First-principles data

* Ga2S2Te (I4_1md, No. 109): r²SCAN volume 26 Å³ per atom
* AlBNP (Pmc21), +1.5% biaxial strain in the (100) plane: SCAN calculated smallest direct gap 1.415 eV
* CoIrNb2Si4Zr2 (C222, No. 21): BEEF-vdW density of states within about 0.2 eV of the Fermi level 0.904 states/eV per atom, spin polarisation near the Fermi level -9.52 %, largest spin moment on one atom 0.957 μB
* ZnSnP2 (P-4m2), at 2 GPa: r²SCAN mean lattice thermal conductivity at 300 K 55.22 W/(m K), lattice thermal conductivity across the c axis at 300 K 57.35 W/(m K), lattice thermal conductivity along the c axis at 300 K 50.97 W/(m K), mean lattice thermal conductivity at 300 K with a single isotope of each element 66.65 W/(m K) [experimental value: ZnSnP2 (I-42d) at ambient pressure: thermal conductivity = 4.2 W/(m K) (polycrystal, 300 K, flash thermal diffusivity)]